DFT results

- Fe2CoNiB4 (Pm): PET-OMat-S (machine-learned potential) shear modulus (Hill average) 130.9 GPa, Young's modulus (Hill average) 337.6 GPa, Poisson's ratio (Hill average) 0.290, longitudinal speed of sound in a polycrystal 7.850 km/s, transverse speed of sound in a polycrystal 4.272 km/s, elastic Debye temperature 712.7 K
- In2AlP2As (I-4m2): GFN1-xTB (tight binding) shear modulus (Hill average) 22.73 GPa, Young's modulus (Hill average) 61.13 GPa, elastic constant C11 104.0 GPa, elastic constant C12 40.74 GPa, elastic constant C13 55.04 GPa, elastic constant C33 81.42 GPa
- Sn2GeS3 (P-3m1): DFT (PBE) (remark: doubtful) shear modulus (Hill average) 35.15 GPa, Young's modulus (Hill average) 87.43 GPa, elastic constant C11 100.1 GPa, elastic constant C12 27.47 GPa, elastic constant C13 41.79 GPa, elastic constant C33 89.71 GPa
- ZnPtF6 (R-3): PET-OMat-S (machine-learned potential) shear modulus (Hill average) 23.18 GPa, Young's modulus (Hill average) 56.59 GPa, elastic constant C11 56.17 GPa, elastic constant C12 5.20 GPa, elastic constant C13 32.26 GPa, elastic constant C33 80.38 GPa
- Li2VBiO6 (R3): MACE-MPA-0 (machine-learned potential) shear modulus (Hill average) 31.98 GPa, Young's modulus (Hill average) 83.60 GPa, elastic constant C11 170.7 GPa, elastic constant C12 79.14 GPa, elastic constant C13 24.21 GPa, elastic constant C33 99.45 GPa
- InBNP (P3m1): MACE-MPA-0 (machine-learned potential) shear modulus (Hill average) 38.68 GPa, Young's modulus (Hill average) 99.29 GPa, elastic constant C11 125.3 GPa, elastic constant C12 36.44 GPa, elastic constant C13 47.41 GPa, elastic constant C33 191.1 GPa
- Ca3CTe (Pm-3m): DFT (PBEsol) (remark: doubtful) shear modulus (Hill average) 36.42 GPa, Young's modulus (Hill average) 87.42 GPa, elastic constant C11 96.72 GPa, elastic constant C12 24.50 GPa, elastic constant C44 36.63 GPa, Poisson's ratio (Hill average) 0.200
- CsKMgTe2 (P-4m2): DFT (PBEsol) shear modulus (Hill average) 6.77 GPa, Young's modulus (Hill average) 18.29 GPa, elastic constant C11 29.19 GPa, elastic constant C12 14.69 GPa, elastic constant C13 15.11 GPa
- Ga2PAs (Cm), on the lattice of In2PAs: GFN1-xTB (tight binding) shear modulus (Hill average) 25.16 GPa, Young's modulus (Hill average) 57.84 GPa, Poisson's ratio (Hill average) 0.149, longitudinal speed of sound in a polycrystal 4.041 km/s, transverse speed of sound in a polycrystal 2.595 km/s, elastic Debye temperature 281.9 K
- Pb2CGe (P-4m2): SevenNet-l3i5 (machine-learned potential) shear modulus (Hill average) 13.67 GPa, Young's modulus (Hill average) 37.36 GPa, elastic constant C11 63.97 GPa, elastic constant C12 36.02 GPa, elastic constant C13 38.15 GPa, elastic constant C33 66.05 GPa
- GaAlPSb (P3m1): DFT (r2SCAN) shear modulus (Hill average) 41.76 GPa, Young's modulus (Hill average) 104.2 GPa, elastic constant C11 131.1 GPa, elastic constant C12 44.09 GPa, elastic constant C13 28.44 GPa
- Hf2ZrNb3N6 (P3m1): MACE-MPA-0 (machine-learned potential) shear modulus (Hill average) 100.7 GPa, Young's modulus (Hill average) 270.3 GPa, elastic constant C11 407.7 GPa, elastic constant C12 198.6 GPa, elastic constant C13 241.6 GPa, elastic constant C33 379.6 GPa
- CoPtPdNi (Cmmm): PET-OMat-S (machine-learned potential) shear modulus (Hill average) 69.66 GPa, Young's modulus (Hill average) 185.1 GPa
- CuTa (Pm-3m): DFT (PBEsol) shear modulus (Hill average) 42.25 GPa, Young's modulus (Hill average) 118.7 GPa, elastic constant C11 229.6 GPa, elastic constant C12 194.4 GPa, elastic constant C44 74.92 GPa, Poisson's ratio (Hill average) 0.404
- PtGeNi2Si4 (P2/m): SevenNet-l3i5 (machine-learned potential) shear modulus (Hill average) 41.19 GPa, Young's modulus (Hill average) 112.6 GPa, Poisson's ratio (Hill average) 0.367, longitudinal speed of sound in a polycrystal 5.267 km/s, transverse speed of sound in a polycrystal 2.416 km/s, elastic Debye temperature 331.4 K
- B20 CoSi (P2_13): SevenNet-0 (machine-learned potential) shear modulus (Hill average) 96.53 GPa, Young's modulus (Hill average) 251.0 GPa, elastic constant C11 337.5 GPa, elastic constant C12 145.3 GPa, elastic constant C44 96.83 GPa; vs observed: C11 354.3 GPa (single crystal, 6.5 K, sound velocities), C12 131.3 GPa (single crystal, 300 K), C44 115.9 GPa (single crystal, 300 K)
- CdHg3STe3 (Pmm2): Stillinger-Weber (force field) shear modulus (Hill average) 16.55 GPa, Young's modulus (Hill average) 44.48 GPa, Poisson's ratio (Hill average) 0.344, longitudinal speed of sound in a polycrystal 3.049 km/s, transverse speed of sound in a polycrystal 1.487 km/s, elastic Debye temperature 157.8 K
- GaNbC2 (P6_3mc): PET-OMAD-S (machine-learned potential) shear modulus (Hill average) 57.26 GPa, Young's modulus (Hill average) 153.5 GPa, elastic constant C11 266.0 GPa, elastic constant C12 143.2 GPa, elastic constant C13 95.22 GPa, elastic constant C33 248.2 GPa
- ordered Mg0.5Hg0.5S (P-4m2): DFT (PBEsol) shear modulus (Hill average) 16.69 GPa, Young's modulus (Hill average) 45.73 GPa, elastic constant C11 90.11 GPa, elastic constant C12 38.85 GPa, elastic constant C13 51.97 GPa
- TiNb3WC5 (R3m): PET-MAD-S 1.6 (machine-learned potential) shear modulus (Hill average) 149.7 GPa, Young's modulus (Hill average) 377.8 GPa, elastic constant C11 451.1 GPa, elastic constant C12 151.0 GPa, elastic constant C13 190.1 GPa, elastic constant C33 412.6 GPa
- Ag2CaNI (P4/mmm): DFT (PBE) shear modulus (Hill average) 22.36 GPa, Young's modulus (Hill average) 59.72 GPa, elastic constant C11 87.60 GPa, elastic constant C12 58.69 GPa, elastic constant C13 41.75 GPa, elastic constant C33 86.81 GPa
- AuZnAl (F-43m): MACE-MPA-0 (machine-learned potential) shear modulus (Hill average) 16.95 GPa, Young's modulus (Hill average) 47.73 GPa, elastic constant C11 98.96 GPa, elastic constant C12 80.38 GPa, elastic constant C44 25.33 GPa, Poisson's ratio (Hill average) 0.408
- Li5GaN2Te (P4/mmm): PET-OMat-S (machine-learned potential) shear modulus (Hill average) 21.90 GPa, Young's modulus (Hill average) 54.91 GPa, elastic constant C11 52.98 GPa, elastic constant C12 15.73 GPa, elastic constant C13 20.74 GPa, elastic constant C33 150.1 GPa
- Fe7Ru (P-6m2): PET-OMat-S (machine-learned potential) shear modulus (Hill average) 121.0 GPa, Young's modulus (Hill average) 267.3 GPa, elastic constant C11 319.1 GPa, elastic constant C12 54.07 GPa, elastic constant C13 14.37 GPa, elastic constant C33 231.4 GPa
- MnCo7 (P4/mmm): MEAM (force field) shear modulus (Hill average) 60.16 GPa, Young's modulus (Hill average) 163.5 GPa, elastic constant C11 216.6 GPa, elastic constant C12 181.0 GPa, elastic constant C13 181.3 GPa, elastic constant C33 216.7 GPa
- KLaZrO4 (P4/nmm): DFT (PBEsol) shear modulus (Hill average) 41.57 GPa, Young's modulus (Hill average) 108.2 GPa, elastic constant C11 167.8 GPa, elastic constant C12 32.43 GPa, elastic constant C13 73.46 GPa
- ordered Mg0.5Cd0.5Cl2 (P2/m): PET-OMat-S+D3(BJ) (machine-learned potential) shear modulus (Hill average) 10.13 GPa, Young's modulus (Hill average) 26.23 GPa, Poisson's ratio (Hill average) 0.294
- CdHgSeTe (P3m1): Stillinger-Weber (force field) shear modulus (Hill average) 19.50 GPa, Young's modulus (Hill average) 51.35 GPa, elastic constant C11 74.46 GPa, elastic constant C12 35.42 GPa, elastic constant C13 30.77 GPa, elastic constant C33 77.18 GPa
- PtCu4Al2 (R3m): EAM (force field) shear modulus (Hill average) 31.13 GPa, Young's modulus (Hill average) 84.41 GPa, elastic constant C11 147.4 GPa, elastic constant C12 77.64 GPa, elastic constant C13 63.70 GPa, elastic constant C33 173.8 GPa
- YInN2 (P4/mmm), on the lattice of YScN2: DFT (PBEsol) shear modulus (Hill average) 124.4 GPa, Young's modulus (Hill average) 312.1 GPa, elastic constant C11 379.9 GPa, elastic constant C12 129.8 GPa, elastic constant C13 121.0 GPa, elastic constant C33 398.4 GPa
- SrCaAsBr (P4/mmm): WC (remark: doubtful) shear modulus (Hill average) 25.11 GPa, Young's modulus (Hill average) 62.77 GPa, Poisson's ratio (Hill average) 0.250, longitudinal speed of sound in a polycrystal 4.284 km/s, transverse speed of sound in a polycrystal 2.474 km/s, elastic Debye temperature 267.4 K
- Ba3ZrHf2O9 (Cmmm): MACE-MPA-0 (machine-learned potential) shear modulus (Hill average) 92.86 GPa, Young's modulus (Hill average) 232.5 GPa